First-principles data

Crystal, Symmetry, Case, Functional, Remark, Result, lab value
ordered Ga0.5Al0.5N, Pmmn, under biaxial strain of -1% in the (100) plane, PET-OMat-S+D3(BJ) (machine-learned potential), -, volume 8.7 Å³/atom, -
L12 Co3Ta, Pm-3m, under biaxial strain of +2.4% in the (111) plane, LAK, -, "density of states within about 0.2 eV of the Fermi level 0.667 states/eV per atom; mean Fermi velocity 2.755 10⁵ m/s; energy relative to the unstrained cell 22.59 meV/atom; mean in-plane stress, positive in tension 11.77 GPa", -
tetragonal BaO2, I4/mmm, -0.75% uniaxial strain along [001], HSE06, -, calculated smallest direct gap 3.718 eV, -
Sn2HfS3Se3, P3m1, -, r2SCAN+D3(BJ), without LO-TO splitting, highest zone-center phonon frequency 335 cm-1, -
PdLiKCl6, P312, under biaxial strain of -0.8% in the (11-20) plane, DD-RSH-CAM, -, calculated band gap 4.21 eV, -
ZrVNb2N4, P3m1, on the lattice of ZrTaNb2N4, PBEsol, -, phonon-limited resistivity at 300 K 36.7 μΩ cm, -
CdHfN2, R-3m, -0.8% biaxial strain in the (0001) plane, WC, -, calculated smallest direct gap 2.018 eV, -
AlGaS3, Cc, -, PBEsol, doubtful, hole mass (harmonic mean over directions) 0.898 m_e, -
WAlYO6, P312, -, PBEsol, -, formation energy -2.89 eV/atom, -
ordered Sn0.1Ge0.3Si0.6, Imm2, under biaxial strain of -1.5% in the (100) plane, r2SCAN+rVV10, -, "energy relative to the unstrained cell 6.037 meV/atom; mean in-plane stress, positive in tension -2.946 GPa", -
In5As3S2O, Pmm2, -, SOGGA, -, calculated band gap 0.26 eV, -
Cl, P21/c, -, optB88-vdW, -, lowest optical phonon at the zone centre (negative if imaginary) 57.99 cm⁻¹, -
InScNa2I6, R3, -, r2SCAN, without LO-TO splitting, highest zone-center phonon frequency 197 cm-1, -
HfSn2Te6, P-3m1, -1% biaxial strain in the (0001) plane, rVV10, -, "density of states within about 0.2 eV of the Fermi level 0.521 states/eV per atom; energy relative to the unstrained cell 1.028 meV/atom; mean in-plane stress, positive in tension -0.584 GPa", -
ordered WSe1.25Te0.75, P3m1, -, HSE06, -, calculated smallest direct gap 0.860 eV, -
VTi3C4, I4/mmm, -, LDA, -, calculated band gap 0.00 eV, -
AlRbBrCl5, P1, -, r2SCAN+D3(BJ)-ATM, doubtful: it includes the strain energy of another functional's geometry, energy of mixing from RbAlBr6 and RbAlCl6 in the P1 structure -56.72 meV/atom, -
HfCs2Cl4Br2, I4/mmm, -, optB88-vdW, -, formation energy -2.25 eV/atom, -
VTi, Pm-3m, -, PBEsol, not the ground state; doubtful, bulk modulus 148 GPa, -
AgZr2Lu2, I4/mmm, -, SevenNet-0 (machine-learned potential), doubtful: it relaxed to a cell whose proportions differ from the given one's by over 8%, volume 24.8 Å³/atom, -
ZnCdMgSe3, Cm, -, HSE06, -, volume 26.1 Å³/atom, -
Li3Ga, Fm-3m, "-3.6% biaxial strain in the (110) plane, other dimensions held", r2SCAN, -, "density of states within about 0.2 eV of the Fermi level 0.356 states/eV per atom; mean Fermi velocity 8.802 10⁵ m/s; energy relative to the unstrained cell 10.04 meV/atom; mean in-plane stress, positive in tension -3.104 GPa", -
PtHfS2, R-3m, -, HSE06, -, formation energy -0.99 eV/atom, -
rock-salt lead monoselenide, Fm-3m, -1.2% [111] uniaxial strain, B3LYP, -, volume 31.0 Å³/atom, "unstrained PbSe (Fm-3m): volume 28.67 Å³/atom (298 K, diffraction)"